Task: estimate the PET-MAD-S 1.6 (machine-learned potential) result for hexagonal BTO in P6_3/mmc (ε_[1-100] = +1%, uniaxial).
Answer: atomic volume 13.2 Å^3/atom
Measurements on unstrained BaTiO3 (P63/mmc) find a volume of 13.21 Å³/atom (296 K, diffraction).

Q: What does DFT-PBEsol give for Ti4PtNi3Si4 in Pm (+1.2% biaxial strain in the (001) plane)?
A: The atomic volume is 13.5 Å^3/atom.

Q: What does DFT (LDA) give for ScGaO3 in P63/mmc?
A: The atomic volume is 10.7 Å^3/atom.

Q: What does DFT (r2SCAN) give for KLiNb2O6 in R3m (R3m ordering, 20% unlike pairs)?
A: The atomic volume is 14.4 Å^3/atom.